## In-Ga-Zn oxide (amorphous, 2:1:2 metal atomic ratio), O atom (bonded to 1 In and 2 Ga; 3.03 Å from the defect) at interstitial H (charge -1; as H on metal; nearest metals Ga at 1.6 Å, Ga at 2.1 Å, Zn at 2.9 Å, Ga at 3.2 Å and Ga at 3.2 Å)
r²SCAN results
remark: not checked against measurements; a learned potential made the glass; usually not the lowest form at this charge; without the cell's charged background, about 0.2 eV higher per unit of positive charge; with the core hole its sign may differ
initial-state chemical shift of the O 1s binding energy from its mean in the defect-free film: -0.24 eV
ΔEB(O 1s, initial state) with respect to the same site in the defect-free cell: 0.02 eV

## GaN (P63mc), Ca on Ga's site at the I2 stacking fault on (0001), charge -1
PBEsol on r²SCAN geometries results
remark: not checked against measurements
dopant segregation energy at the site closest to the fault plane, taken from the side of the polar fault with the lower dopant energy, negative values meaning segregation is favored: 0.239 eV
dopant segregation energy at the most favorable site near the fault, taken from the side of the polar fault with the lower dopant energy, negative values meaning segregation is favored: 0.163 eV

## non-crystalline Si3N4 with 4.3 surface NH2 and 4.3 surface NH per square nanometer, MoCl5 adsorbed on a full inhibitor layer of acetic acid (bound by AcOH + NH2* → C2H3O2* + NH3; 4.3 per nm²), lateral cell area: 1.16 nm²
transition-state theory on HSE06-D3(BJ)//r²SCAN+rVV10 results
remark: not checked against measurements; one patch of a glass that a learned potential made; the slab has a lower form; with estimated vibrations
Arrhenius activation energy of molecular desorption at 400 °C: 0.82 eV
base-10 logarithm of the rate constant for desorption of the intact molecule in s⁻¹ at 250 °C: 11.1
base-10 logarithm of the rate constant for desorption of the intact molecule in s⁻¹ at 400 °C: 12.9

## β-Ga2O3 (C2/m) with 8.33% Sn occupancy of the Ga sublattice (N_Sn = 3.2×10²¹ cm⁻³), uncharged dopants in a regular array, each next to 6 oxygen atoms, r2SCAN lattice as before doping, mirror-only site symmetry, SOC ignored
TASK on r²SCAN geometries results
remark: the same calculation in HSE06 missed its lab check
theoretical change in the gap between the host-like VBM and CBM on doping: -0.253 eV

## the aqueous cleavage of the Si-N bond of SiF3-N(SiH3)2 (a cluster model of silicon nitride) by water (helped by HF), 3 further explicit waters, etchant at 1 mol/L, associative path
ωB97M-V/SMD//B3LYP-D4 results
remark: this method missed its lab check; a structure keeps a stray imaginary mode
G(INT3, adduct) − G(separated reactants) at 25 °C: -32.1 kJ mol⁻¹

## CaAuIn2 (Cmcm), axes a < c < b
r²SCAN results
a: 4.585 Å
b: 10.845 Å
lattice parameter c: 7.608 Å
experimental value: a = 4.564, b = 10.748, c = 7.597 Å (single crystal, single-crystal X-ray diffraction, on the paper's own axes)

## single K atom on suspended single-layer 1T-PtSe2 with one V_Se in the top face
HSE06+rVV10 on r²SCAN+rVV10 geometries results
remark: not checked against measurements; may not be converged
penetration barrier from above, relative to the landing site: 4.52 eV
Eb(bottom→top) through the sheet, referenced to the landing site: 4.22 eV

## a-In-Zn-O (cation ratio In:Zn = 1:3), Zn atom (bonded to 4 O; 2.91 Å from the defect) at interstitial H (charge -1; as a hydroxyl; nearest metals Zn at 2.3 Å, Zn at 2.4 Å, Zn at 2.5 Å, Zn at 2.7 Å and Zn at 2.9 Å)
r²SCAN results
remark: not checked against measurements; a learned potential made the glass; it may ionize in a larger cell; metals trap two of the electrons, and in HSE06 such forms are almost never as stable as charge +1; includes a lasting rearrangement of the glass; without the cell's charged background, about 0.2 eV higher per unit of positive charge; with the core hole its sign may differ
initial-state chemical shift of the Zn 1s binding energy from its mean in the defect-free film: 0.09 eV
ΔEB(Zn 1s, initial state) with respect to the same site in the defect-free cell: 0.12 eV

## gaseous GaMe2(PH3), name: dimethyl(phosphine)gallium
B2GP-PLYP-D3(BJ)//ωB97X-D3(BJ) results
remark: not checked against measurements
IE_v: 6.03 eV
adiabatic ionisation potential (AIP): 5.14 eV
electron affinity at the fixed neutral geometry: 0.26 eV
EA_ad: 0.75 eV
E(neutral) − E(anion) at the anion's equilibrium geometry: 1.21 eV

## NaSn2As2 (R-3m), r2SCAN-optimized geometry
r²SCAN with spin–orbit coupling + Boltzmann transport with a constant mean free path results
remark: not checked against measurements; without dispersion, so weakly bound layers or chains may lie too far apart
transverse ordinary magnetoresistance Δρ/ρ0 (three-axis mean, B × mean free path = 100 T·nm): 0.92 %
transverse ordinary magnetoresistance Δρ/ρ0 (three-axis mean, B × mean free path = 1000 T·nm): 40 %
orbital LMR at B × MFP = 100 T nm (mean of three axes): 0.54 %
orbital LMR at B × MFP = 1000 T nm (mean of three axes): 21 %

## monoclinic ZrO2, antimony-for-zirconium substitution, charge state 0, total spin 1/2, approximate point group C1
HSE06 results
remark: this charge is never the stable one
sum of O atomic spin populations: 0.61 electrons
sum of Sb atomic spin populations: 0.34 electrons
sum of Zr atomic spin populations: 0.06 electrons

## bond scission of adsorbed CH3CH2CH2 that gives CH3CHCH2* and H* on rhodium (111)
r²SCAN+rVV10//rev-vdW-DF2 results
remark: the same calculation in rev-vdW-DF2 missed its lab check; the slab's lower magnetic state isn't used
activation energy from the adsorbed reactant: 0.24 eV

## P21/c monoclinic ZrO2 with cation-site Ga (6.25%) and anion-site F (3.12%), 0 GPa, Zr30Ga2O62F2 quasirandom supercell, single configuration
r²SCAN results
remark: not checked against measurements
ΔE vs. Pca2_1: -41.5 meV per formula unit

## dissociation of Si2H6* into SiH3SiH2* and H* on the Si-terminated (112) surface of tetragonal MoSi2 precovered with 16.9 Si/nm², simulation cell of 1.24 nm² in the surface plane
rev-vdW-DF2 results
remark: this method missed its lab check on clean surfaces' barriers; the layer has a lower arrangement that the search missed; the surface itself rearranges; counts from the reactant's rearranged layer; it binds differently on the clean surface
difference in gas-referenced transition-state energy between the covered and clean surfaces (covered − clean): -0.13 eV

## dried amorphous SiO2, with strained, exposed Si and 1.4 free OH per nm², GeH4 adsorbed, 1.45 nm² cell
r²SCAN+rVV10 results
remark: one patch of a glass that a learned potential made; the slab has a lower form
closest Ge···Si contact, Ge of the molecule to Si of the surface: 3.88 Å
net Bader charge of the adsorbed molecule: 0.02 e

## a-In-Zn-O (cation ratio In:Zn = 1:2), O atom (bonded to 1 In and 3 Zn; 3.77 Å from the defect) at an O vacancy (charge 0; the missing O was bonded to 1 In and 3 Zn; nearest metals In at 1.9 Å, Zn at 2.0 Å, Zn at 2.5 Å, Zn at 2.6 Å and Zn at 3.3 Å)
HSE06 on r²SCAN geometries results
remark: such values missed their lab check; a learned potential made the glass; the structure isn't a minimum in HSE06; includes a lasting rearrangement of the glass
¹⁷O C_Q: 2.47 MHz